Q: What does MACE-MPA-0 (machine-learned potential) give for Na [P6_3/mmc]?
A: The volume is 36.5 Å³ per atom.
Measurements on it find a volume of 37.81 Å³/atom (5 K, diffraction).

Task: estimate the rigid-ion Morse (force field) result for Ruddlesden–Popper Ba3O7Sn2 (remark: without LO-TO splitting).
Answer: highest zone-center phonon frequency 674 cm⁻¹

Task: estimate the GW (G0W0 from PBE) result for wurtzite AlN [P63mc] (+0.75% shear strain between [0001] and [1-100]).
Answer: calculated smallest direct gap 5.784 eV
Measurements on unstrained AlN (wurtzite, P63mc) find a band gap of 6.1 eV (0 K).

Task: estimate the r²SCAN result for MoNb2W2 [Cm] (+1.5% biaxial strain in the (001) plane).
Answer: lattice constant a 13.39 Å, lattice constant b 4.623 Å, lattice constant c 2.742 Å, density 12.83 g/cm³, mean distance to the nearest neighbour 2.742 Å and shortest distance from W to its first shell of neighbours 2.742 Å